First-principles data

crystal & space group & system & experiment & method & remark & result \\
\hline
NbP & F-43m & - & - & SevenNet-l3i5 (machine-learned potential) & - & energy relative to the I41md phase 868.2 meV/atom \\
Ni2P & Fm-3m & - & Ni2P (P-62m): volume 11.17 Å³/atom (diffraction) & SevenNet-l3i5 (machine-learned potential) & - & mean atomic volume 12.1 Å³/atom \\
Al3NiCoRu & P4mm & - & - & SCAN & doubtful: it includes the strain energy of another functional's geometry & formation energy -0.76 eV/atom \\
HfC & P63/mmc & on the lattice of HfN & - & PBE & - & electronic density of states near the Fermi level (within about 0.2 eV) 0.229 states/eV per atom \\
NiClI & - & sheet, +2.4% biaxial strain in its plane & - & PBEsol & doubtful & max. atomic spin moment ms 1.329 Bohr magnetons; total energy per atom referenced to zero strain 6.648 meV/atom \\
GeSb2Te4 & - & 2D sheet, +0.5% uniaxial strain in its plane, at right angles to a shortest lattice vector & - & r²SCAN & - & mean nearest-neighbour distance 2.971 Å; thickness between the outermost atoms 11.11 Å; smallest first-neighbour distance of tellurium 2.817 Å; longest Te–neighbour distance in the first coordination sphere 3.330 Å; in-plane transverse strain -0.113 % \\
Cr4MnSi3 & I4/mcm & - & - & PBE & - & max. atomic spin moment ms 1.890 Bohr magnetons \\
ordered IrGe0.5Si0.5 & Pmn21 & - & - & SevenNet-l3i5 (machine-learned potential) & - & G_VRH 46.76 GPa; isotropic Young's modulus in the Voigt–Reuss–Hill (VRH) scheme 128.6 GPa; isotropic Poisson ratio (VRH) 0.375; longitudinal wave speed cL in a polycrystal 4.179 km/s; speed of sound (shear waves, polycrystal) 1.869 km/s; Debye temperature derived from elastic moduli 254.3 K \\
Cu4Pt & R-3m & +1% biaxial strain in the (0001) plane & - & WC & - & electronic density of states near the Fermi level (within about 0.2 eV) 0.334 states/eV per atom; total energy per atom referenced to zero strain 3.202 meV/atom; mean in-plane stress (negative in compression) 3.416 GPa \\
Nb2EuO6 & P4/mmm & +2% uniaxial strain along [001] & - & PBEsol & - & avg. transverse strain εT -0.547 % \\
BiBaNa & P-62m & +2.25% biaxial strain in the (0001) plane, other dimensions held & - & PBEsol & - & calculated Eg^dir 0.219 eV \\
2H-MoTe2 & P63/mmc & -2% biaxial strain in the (0001) plane & - & rev-vdW-DF2 & - & lattice strain perpendicular to the (0001) planes 1.068 % \\
NiRu2Sr3O9 & Cmcm & - & - & PBE+U & - & mean atomic volume 12.7 Å³/atom \\
NiPtCoRu & Pmmm & - & - & PBEsol & - & theoretical density 13.87 g/cm^3; mean nearest-neighbour distance 2.559 Å; unit-cell edge length a 3.540 Å; unit-cell edge length b 3.696 Å; c-axis lattice parameter 3.785 Å; average nearest-neighbor distance at the 12-coordinate Ru site 2.599 Å \\
TaVO4 & Cmmm & - & - & PBE & - & longest V–neighbour distance in the first coordination sphere 2.053 Å \\
Ta4ZrC5 & R-3m & +3% biaxial strain in the (0001) plane, other dimensions held & - & PBEsol & - & mean nearest-neighbour distance 2.274 Å; smallest first-neighbour distance of carbon 2.260 Å; longest C–neighbour distance in the first coordination sphere 2.348 Å \\
Nb2TaP3 & Cm & Cm order with 25% unlike pairs & - & PBEsol & - & unit-cell edge length a 11.77 Å; unit-cell edge length b 3.317 Å; c-axis lattice parameter 9.952 Å; theoretical density 8.193 g/cm^3; mean nearest-neighbour distance 2.515 Å; cell angle beta (conventional cell) 106.4 degrees \\
Al2GaN3 & Cm & +1% biaxial strain in the (001) plane, other dimensions held & Al2GaN3 (alloy, P63mc): band gap 4.87 eV (film, optical transmittance and reflectance) & rev-vdW-DF2 & - & calculated bandgap energy 2.98 eV \\
trirutile Ta2MgO6 & - & - & a = 4.713, c = 9.187 Å (trirutile) & PBEsol & - & unit-cell edge length a 4.728 Å; c-axis lattice parameter 9.181 Å; theoretical density 7.802 g/cm^3; mean nearest-neighbour distance 1.991 Å; smallest first-neighbour distance of magnesium 2.073 Å; longest Mg–neighbour distance in the first coordination sphere 2.105 Å \\
Te2SiO6 & P21/c & - & - & r²SCAN & - & effective mass of electrons 0.91 m_e \\
alpha-Ti & P63/mmc & - & - & MEAM (force field) & - & energy relative to the P6/mmm phase -143.6 meV/atom \\
ordered Sc0.25In0.25Al0.5N & P3m1 & -2.25% biaxial strain in the (11-20) plane & - & GW (G₀W₀@PBE) & - & calculated bandgap energy 2.70 eV \\
Ni3Co5SiGe3 & P3m1 & - & - & PBE & - & net magnetization 0.14 μ_B/atom \\
Zr3Se4S2 & - & 2D sheet & - & r²SCAN & - & E_vac − E_CBM 5.20 eV \\
1T-TiSe2 & P-3m1 & -2.4% biaxial strain in the (0001) plane & unstrained TiSe2 (P-3m1): volume 21.60 Å³/atom (diffraction) & LDA & - & mean atomic volume 19.5 Å³/atom \\
CuFeO4 & - & 2D sheet & - & PBE & - & vacuum work function 7.95 eV \\
ordered K1.5Rb0.5CrO4 & P-3m1 & - & - & PBE & doubtful & formation energy -2.00 eV/atom \\
MoW2 & Cmme & +2.4% biaxial strain in the (001) plane & - & PBEsol & - & electronic density of states near the Fermi level (within about 0.2 eV) 0.506 states/eV per atom \\
H2ZnSO5 & P-1 & -1.2% biaxial strain in the (100) plane & - & HSE06@PBE & - & calculated bandgap energy 6.66 eV \\
FeNi & C2/m & +3% uniaxial strain along [010] & unstrained Fe0.5Ni0.5 (alloy, Fm-3m): ordered moment 2.54 μB (single crystal, for Fe, 300 K, disordered, neutron scattering) & PW91 & - & electronic density of states near the Fermi level (within about 0.2 eV) 0.971 states/eV per atom; mean Fermi speed 2.598 10⁵ m/s; spin polarization P close to the Fermi level -65.32 %; max. atomic spin moment ms 2.578 Bohr magnetons \\
Mn3FeNi4 & P4/mmm & +1% biaxial strain in the (001) plane & - & PBEsol & - & lattice strain perpendicular to the (001) planes -1.602 % \\
ordered EuS0.5Te0.5 & P4/mmm & - & - & SevenNet-l3i5 (machine-learned potential) & - & G_VRH 24.25 GPa; isotropic Young's modulus in the Voigt–Reuss–Hill (VRH) scheme 59.62 GPa; elastic stiffness coefficient c11 66.05 GPa; elastic stiffness coefficient c12 31.84 GPa; elastic stiffness coefficient c13 10.21 GPa; elastic stiffness coefficient c33 93.56 GPa \\